First-principles data

| Compound | Symmetry | System | Functional | Remark | Result | expt. |
|---|---|---|---|---|---|---|
| body-centered tetragonal OZn | - | (001) biaxial strain, ε = +3% | r2SCAN | without LO-TO splitting | maximum zone-center phonon frequency (no LO-TO splitting) 586 1/cm | unstrained OZn (P63mc): highest zone-centre phonon = 551.7 cm⁻¹ (single crystal, 10 K, inelastic neutron scattering) |
| tetragonal NbRu | - | under uniaxial strain of +0.5% in the [110] direction | PBE | - | min. optical phonon freq. at Γ (imag. as negative) 132.3 1/cm | - |
| C₂NbV | P-6m2 | - | r2SCAN | - | min. optical phonon freq. at Γ (imag. as negative) 192.2 1/cm | - |
| TaVCSi | R3m | - | SCAN | - | density of states within about 0.2 eV of the Fermi energy 0.880 states/eV per atom; average Fermi velocity 3.546 10⁵ m/s | - |
| 10H-SiC | P3m1 | - | PBEsol | - | min. optical phonon freq. at Γ (imag. as negative) 89.82 1/cm; one-third of the trace of the high-frequency dielectric tensor 7.173 | SiC (phase not stated): electronic permittivity = 6.7 (approximate) |
| CGaMo₂ MAX phase | - | (0001) biaxial strain, ε = +0.75% | PET-OMat-S (machine-learned potential) | - | E(ε) − E(0) 1.128 meV per atom; mean in-plane stress σ_∥ (positive = tensile) 1.833 GPa | - |
| Hg₄Mg₂S₅Se | P3m1 | - | HSE06@PBE | - | calculated VBM–CBM gap 0.96 eV | - |
| famatinite (Cu₃S₄Sb) | - | (001) biaxial strain, ε = -1% | r2SCAN | - | strain perpendicular to the (001) plane 1.238 % | - |
| As₂Cu₃I₂Ta | Cmm2 | (010) biaxial strain, ε = +0.75% | PBEsol | - | cell length a 8.131 Å; b 8.111 Å; unit-cell parameter c 5.843 Å; ρ 6.681 g/cm3; mean NN distance 2.455 Å; distance from copper to the closest atom in its first coordination shell 2.383 Å | - |
| PbSi2N4 | I-42d | on the lattice of GeSi2N4 | PBE | - | mean NN distance 1.757 Å; mean distance d_avg of the 4 nearest atoms from the Pb site 2.063 Å | - |
| FeSi | P6₃/mmc | NiAs-type before relaxation | HSE06 | doubtful | net magnetic moment μ 1.01 Bohr magnetons per atom | FeSi (phase not stated): saturation moment per atom = 0.1 μB (5 K, disordered alloy, per Fe atom, magnetisation measurements) |
| Ba2BiTaO6 | R-3 | +2% uniaxial strain along [1-100], other dimensions held | MACE-MPA-0 (machine-learned potential) | doubtful: the cells may differ in a second way, such as a distortion that only some of them made, so their differences needn't come from the stated change | E(ε) − E(0) 3.836 meV per atom; uniaxial stress (tension positive) 3.801 GPa | - |